{"formula": "MgBeTe2 (102) surface", "sg": "I-42d, #122", "xc": "r2SCAN+rVV10", "IP [eV]": 5.76}
{"formula": "Y3Ni2In3", "sg": "P-62m, #189", "xc": "r2SCAN", "rigidity modulus [GPa]": 33, "elastic modulus [GPa]": 86}
{"formula": "Ni7B3", "sg": "P63mc, #186", "case": "interstitial beryllium (Be_i)", "xc": "r2SCAN", "net cell magnetic moment change ΔM for one added Be atom [Bohr magnetons]": 0.00}
{"formula": "Y2Ag2Zn", "sg": "Immm, #71", "case": "spin polarization neglected", "xc": "r2SCAN", "calculated density [g/cc]": 6.78, "cohesive energy [eV/atom]": 3.36, "density of states at the Fermi level [per eV per atom]": 0.919}
{"formula": "beta-MgMoO4", "case": "start: r²SCAN", "xc": "GW (G0W0@r2SCAN)", "calculated bandgap energy [eV]": 6.50, "expt.": "band gap 4.97 eV (single crystal, optical absorption edge)"}
{"formula": "defect chalcopyrite CdGa2Se4", "xc": "r2SCAN+rVV10", "atomic volume [A^3/atom]": 25.5, "expt.": "volume 25.28 Å³/atom (diffraction)"}
{"formula": "Zr2CoP (10-1) surface", "sg": "P21/m, #11", "case": "spin polarization neglected", "xc": "PBEsol", "E_vac − EF [eV]": 3.29}
{"formula": "hexagonal Bi2Ge2Te5", "sg": "P-3m1", "xc": "the study of doping limits (r2SCAN+rVV10, against HSE06's band edges)", "upper limit of the Fermi level under n-type doping, measured down from the CBM [eV]": 0.70, "p-type doping limit above the VBM [eV]": 0.30}
{"formula": "MnCo7", "sg": "Im-3m", "xc": "r2SCAN", "magnetization M [μB per atom]": 2.12}
{"formula": "Gd3InO6", "sg": "R-3, #148", "xc": "HSE06", "calculated bandgap energy [eV]": 5.02}
{"formula": "spinel CuIn5S8", "xc": "r2SCAN", "magnetization M [μB per atom]": 0.00}
{"formula": "Y3Ag4Al4 (121) surface", "sg": "Immm, #71", "xc": "r2SCAN", "E_surf [J/m2]": 1.11}
{"formula": "SrBi5O9 (001) surface", "sg": "P1, #1", "xc": "r2SCAN+rVV10", "E_surf [J/m2]": 0.19}
{"formula": "Sc4TiN4 (001) surface", "sg": "I4/m, #87", "xc": "r2SCAN", "remark": "on (001), next to Sc and Ti", "r2SCAN final-state (FS) energy of H2 split into neighbouring adsorbates [eV]": -1.46}
{"formula": "Ba3SnN", "sg": "P4/mmm", "xc": "r2SCAN", "atomic volume [A^3/atom]": 34.0}
{"formula": "PrBi2O4Cl (100) surface", "sg": "P4/mmm, #123", "case": "against: CdTe", "xc": "band alignment in G0W0 (on r2SCAN's bands)", "remark": "4f levels left out", "IP (G0W0) [eV]": 6.48, "G0W0 electron affinity [eV]": 3.89, "G0W0 conduction band offset relative to CdTe [eV]": 0.60, "hole barrier height Φh from CdTe (G0W0) [eV]": 0.19, "limiting energy barrier from CdTe calculated with one-shot GW [eV]": 0.19}
{"formula": "Pr2C2S", "sg": "C2/m, #12", "xc": "r2SCAN+rVV10", "remark": "4f moments left out", "magnetization M [μB per atom]": 0.00}
{"formula": "La2Y3Pt4 (100) surface", "sg": "P21/c, #14", "xc": "BEEF-vdW, on RPBE's structures", "adsorption energy ΔE_ads of CO calculated with the BEEF-vdW functional [eV]": -1.07}
{"formula": "Zr6MnBi2", "sg": "P-62m, #189", "xc": "r2SCAN", "rigidity modulus [GPa]": 51, "elastic modulus [GPa]": 132}
{"formula": "Pd3Cu3Ga2", "sg": "Pmmm", "case": "(001) surface", "xc": "r2SCAN", "E_surf [J/m2]": 1.57}
{"formula": "Ag8Hg16In7ZrSe32", "sg": "P1, #1", "xc": "r2SCAN+rVV10", "E_form [eV/atom]": -0.36}
{"formula": "Sc2TlC", "sg": "P63/mmc, #194", "xc": "r2SCAN", "crystal elongation from the Wulff construction": 1.19, "equilibrium morphology flatness": 1, "percentage of total facet area from the dominant form in the equilibrium morphology [%]": 42, "⟨γ⟩_Wulff [J/m2]": 1.29, "ΔEf (5 nm particle) [eV/atom]": -0.442, "sphericity of the Wulff shape": 0.92}
{"formula": "Ti3AlC2", "sg": "P63/mmc", "case": "dilute Ge solute", "xc": "r2SCAN", "solution energy of Ge on the Al site [eV]": -1.27, "heat of solution of germanium on the aluminum sublattice at the solubility limit [eV]": -0.07, "Ge_Al defect relaxation volume ΔV_rel [Å³]": -1.9}
{"formula": "tetragonal double perovskite Ba2YTaO6", "xc": "r2SCAN", "atomic volume [A^3/atom]": 15.1}